Compound & Symmetry & Functional & Theoretical energy gap [eV] & experiment \\
\hline
CuAu-ordered CuInS2 & P-4m2 & HSE06 hybrid DFT & 1.13 & CuInS2 (chalcopyrite): band gap = 1.5 eV (direct, rounded value) \\
Ba2AgO3 & Immm & HSE06 hybrid DFT & 1.25 & - \\
Zr23S32 & P1 & r2SCAN meta-GGA & 0.00 & - \\
SrScSi4N7 & P63mc & HSE06 hybrid DFT & 4.34 & - \\
AlAsO3 & Pnma & HSE06 hybrid DFT & 4.89 & - \\
Ti5MoN6 & P-3m1 & r2SCAN meta-GGA & 0.00 & - \\
Cu2Al2Te3S & C2 & HSE06 hybrid DFT & 2.05 & - \\
NaAlSi2O6 jadeite & - & HSE06 hybrid DFT & 7.43 & - \\
RbCu2Br3 & Cmcm & r2SCAN+rVV10 & 2.13 & - \\
Ti4Ni2C & Fd-3m & r2SCAN meta-GGA & 0.00 & - \\
LaTe3 & Cmcm & HSE06 with spin-orbit coupling & 0.00 & band gap = 0 eV (a metal, no gap) \\
BaAg2O2 & I4_1/amd & HSE06 hybrid DFT & 3.06 & - \\
spinel Sn3N4 & Fd-3m & HSE06 hybrid DFT & 1.77 & band gap = 1.6 eV (γ, spinel, direct, approximate) \\
3C-SiC & F-43m & r2SCAN meta-GGA & 1.71 & band gap = 2.3 eV (β, sphalerite, 298 K) \\
kesterite-type Cu2ZnSiSe4 & - & r2SCAN+rVV10 & 1.15 & Cu2ZnSiSe4 (wurtz-stannite, Pmn21): band gap = 2.2 eV (300 K, indirect) \\
Ba2InOsO6 & Fm-3m & HSE06 hybrid DFT & 2.41 & - \\